Calculated properties

Crystal; Symmetry; System; measured; Method; Remark; Result
La2ScAlO6; P4/mmm; at 7.5 GPa; -; r2SCAN; without LO-TO splitting; maximum zone-center phonon frequency (no LO-TO splitting) 804 cm-1
orthorhombic ordered Hf0.5Zr0.5SiO4; C222; +1% uniaxial strain along [100]; -; PET-OMAD-S (machine-learned potential); -; lowest optical-branch frequency at the BZ center (negative for an imaginary mode) 104.3 cm-1
rhombohedral HfTaC2; R-3m; -; Ta0.5Hf0.5C (alloy, rock salt, Fm-3m): density = 13.6 g/cm³ (X-ray diffraction); PBEsol; -; "theoretical density 13.75 g cm⁻³; mean distance to the closest neighbouring atom 2.248 Å; unit-cell edge length a 3.195 Å; length of lattice vector c 15.72 Å; ⟨dNN⟩ (Hf site, 6-fold coordination) 2.292 Å"
cubic Li2AgIn; Fm-3m; -; Li2AgIn (F-43m): volume = 17.74 Å³/atom (diffraction); rVV10; -; V/N 17.6 Å^3/atom
monoclinic ordered Mo0.25W0.75S1.5Se0.5; Cm; +1.6% uniaxial strain along [001], other dimensions held; -; PBE+D3(BJ); -; "reciprocal of the direction-averaged inverse hole effective mass 0.689 m0; E(ε) − E(0) 3.087 meV atom⁻¹; uniaxial stress (tension positive) 3.559 GPa"
orthorhombic MgF2; Imma; started as Imma; MgF2 (P42/mnm): volume = 10.87 Å³/atom (diffraction); PBE; -; V/N 18.6 Å^3/atom
rhombohedral Li2NbBiO6; R3; -; -; PET-OMAD-S+D3(BJ) (machine-learned potential); without LO-TO splitting; maximum zone-center phonon frequency (no LO-TO splitting) 714 cm-1
rhombohedral Fe3AsO7; R3m; spins alternating (0001) planes; -; HSEsol; -; calculated band gap Eg 3.63 eV
GaAlAs2; P-4m2; on the lattice of GaAlP2; -; PBEsol; -; bulk elastic modulus 115 GPa
cubic AlSb; F-43m; -; band gap = 1.6 eV (sphalerite, 298 K); r2SCAN; -; calculated band gap Eg 1.50 eV
bilayer Ruddlesden-Popper Sr3Mo2O7; -; +1% biaxial strain in the (001) plane; -; RPBE; -; V/N 14.3 Å^3/atom
rhombohedral ordered Hf0.5Zr0.5C; R-3m; -1.2% uniaxial strain along [1-100]; -; PBE; -; "length of lattice vector c 16.25 Å; theoretical density 9.592 g cm⁻³; mean distance to the closest neighbouring atom 2.319 Å; minimum first-shell distance around Zr 2.336 Å; distance from Zr to its farthest first-shell neighbor 2.350 Å; average lateral strain 0.254 %"